Calculated properties

Pb2HfTiO6 (space group Amm2)
functional: SevenNet-l3i5 (machine-learned potential)
remark: without LO-TO splitting
top zone-centre optical mode: 683 cm⁻¹

B2 RuHf (space group Pm-3m)
functional: DFT-r2SCAN
remark: without LO-TO splitting
top zone-centre optical mode: 170 cm⁻¹

wurtzite cadmium(II) telluride
functional: DFT-PBE
remark: without LO-TO splitting
top zone-centre optical mode: 138 cm⁻¹
experimental value: CdTe (F-43m): highest zone-centre phonon = 141 cm⁻¹ (Raman scattering)

HfZrS2Se2 (space group P-3m1), -1% biaxial strain in the (0001) plane
functional: PET-OMAD-S+D3(BJ) (machine-learned potential)
remark: without LO-TO splitting
top zone-centre optical mode: 324 cm⁻¹

rocksalt hafnium(IV) carbide, -3% biaxial strain in (001), no Poisson relaxation
functional: DFT-PBE
remark: without LO-TO splitting
top zone-centre optical mode: 517 cm⁻¹

SiO2 (space group Fd-3m), +1% biaxial strain in the (111) plane, other dimensions held
functional: DFT-PBEsol
remark: without LO-TO splitting
top zone-centre optical mode: 1152 cm⁻¹
experimental value: unstrained SiO2 (P42/mnm): highest zone-centre phonon = 966.2 cm⁻¹ (Raman)

Ba2PCl (space group R-3m), uniaxial strain ∥ [11-20]: +1.6%
functional: DFT-PBEsol
remark: without LO-TO splitting
top zone-centre optical mode: 218 cm⁻¹

Sr2TiGeO6 (space group Fm-3m)
functional: rigid-ion Morse (force field)
remark: without LO-TO splitting
top zone-centre optical mode: 879 cm⁻¹

LiAgCl2 (space group Pmn21)
functional: SevenNet-0 (machine-learned potential)
remark: without LO-TO splitting
top zone-centre optical mode: 325 cm⁻¹

ordered Si0.5Ge0.25Sn0.25 (space group P-4m2)
functional: GFN1-xTB (tight binding)
remark: without LO-TO splitting
top zone-centre optical mode: 351 cm⁻¹

Gd2O3 (gadolinium sesquioxide) (space group P-3m1), at the lattice parameters of La2O3
functional: DFT-PBE
remark: without LO-TO splitting
top zone-centre optical mode: 404 cm⁻¹
experimental value: unstrained Gd2O3 (Ia-3): highest zone-centre phonon = 569 cm⁻¹ (powder, Raman)

Pb3ZnSnS5 (space group I4mm)
functional: PET-OMAD-S (machine-learned potential)
remark: without LO-TO splitting
top zone-centre optical mode: 320 cm⁻¹

wurtzite zinc monosulfide, under biaxial strain of +1.2% in the (0001) plane
functional: DFT-PBE
remark: without LO-TO splitting
top zone-centre optical mode: 318 cm⁻¹
experimental value: unstrained ZnS (F-43m): highest zone-centre phonon = 277 cm⁻¹ (Raman scattering at room temperature)

NaCl-type baria, P = 4 GPa
functional: DFT-PBEsol
remark: without LO-TO splitting
top zone-centre optical mode: 121 cm⁻¹
experimental value: BaO (Fm-3m) at ambient pressure: highest zone-centre phonon = 146 cm⁻¹ (infrared TO mode)

Pb2HfRuO6 (space group I4/m)
functional: MACE-MPA-0 (machine-learned potential)
remark: without LO-TO splitting
top zone-centre optical mode: 721 cm⁻¹

CdSiAs2 (space group I-42d), on the lattice of ZnSiAs2
functional: DFT-PBE
remark: without LO-TO splitting
top zone-centre optical mode: 419 cm⁻¹

tetragonal rutile tin(IV) oxide, uniaxial strain ∥ [001]: -0.8%
functional: DFT-PBEsol
remark: without LO-TO splitting
top zone-centre optical mode: 738 cm⁻¹
experimental value: unstrained SnO2 (rutile, P42/mnm): highest zone-centre phonon = 779.5 cm⁻¹ (powder, 80 K, Raman spectroscopy)

ScPd5 (space group F-43m)
functional: PET-OMat-S (machine-learned potential)
remark: without LO-TO splitting
top zone-centre optical mode: 323 cm⁻¹

RbSnBr3 (space group Pm-3m)
functional: PET-MAD-S 1.6+D3(BJ) (machine-learned potential)
remark: without LO-TO splitting
top zone-centre optical mode: 71 cm⁻¹

rutile TiO2 (space group P42/mnm)
functional: DFT-PBEsol
remark: without LO-TO splitting
top zone-centre optical mode: 795 cm⁻¹
experimental value: highest zone-centre phonon = 826 cm⁻¹ (rutile, Raman)

ScBN2 (space group R-3m)
functional: DFT (LDA)
remark: without LO-TO splitting
top zone-centre optical mode: 749 cm⁻¹

LiNi4Au2Cd (space group Pmmm)
functional: PET-OMat-S (machine-learned potential)
remark: without LO-TO splitting
top zone-centre optical mode: 410 cm⁻¹

W4GaSe8 (space group F-43m)
functional: PET-MAD-S 1.6 (machine-learned potential)
remark: without LO-TO splitting
top zone-centre optical mode: 305 cm⁻¹

LiGa2 (space group Fm-3m)
functional: r²SCAN+D3(BJ)
remark: without LO-TO splitting
top zone-centre optical mode: 447 cm⁻¹

InGaNSb (space group P2221)
functional: MACE-MPA-0 (machine-learned potential)
remark: doubtful: it relaxed to a cell whose proportions differ from the given one's by over 8%; without LO-TO splitting
top zone-centre optical mode: 404 cm⁻¹

wurtzite gallium monoarsenide, +3% biaxial strain in (0001), no Poisson relaxation
functional: PBEsol+D3
remark: without LO-TO splitting
top zone-centre optical mode: 258 cm⁻¹
experimental value: GaAs (P63mc): highest zone-centre phonon = 267 cm⁻¹ (nanostructure, Raman scattering at room temperature)

Bi2Se3 (dibismuth triselenide), 2D form, in-plane strain: +1%, biaxial
functional: DFT-PBE
remark: without LO-TO splitting
top zone-centre optical mode: 171 cm⁻¹

wurtzite beryllium monoxide
functional: DFT-PBEsol
remark: without LO-TO splitting
top zone-centre optical mode: 871 cm⁻¹
experimental value: highest zone-centre phonon = 1097 cm⁻¹ (bromellite, Raman)

Al2O3 (space group R3m), -3% biaxial strain in the (0001) plane, other dimensions held
functional: rigid-ion Morse (force field)
remark: without LO-TO splitting
top zone-centre optical mode: 919 cm⁻¹
experimental value: unstrained Al2O3 (corundum, R-3c): highest zone-centre phonon = 751 cm⁻¹ (ceramic, Raman backscattering)

ordered Mg0.5Cd0.5Se (space group R3m)
functional: PET-MAD-S 1.6 (machine-learned potential)
remark: without LO-TO splitting
top zone-centre optical mode: 289 cm⁻¹

WTiO4 (space group I-4m2), under biaxial strain of +1% in the (001) plane
functional: PET-MAD-S 1.6 (machine-learned potential)
remark: without LO-TO splitting
top zone-centre optical mode: 569 cm⁻¹

SiC (carborundum) (space group F-43m), at the lattice parameters of GeC
functional: DFT (LDA)
remark: without LO-TO splitting
top zone-centre optical mode: 683 cm⁻¹
experimental value: unstrained SiC (3C (zinc blende), F-43m): highest zone-centre phonon = 797.5 cm⁻¹ (292 K, FTIR reflectance)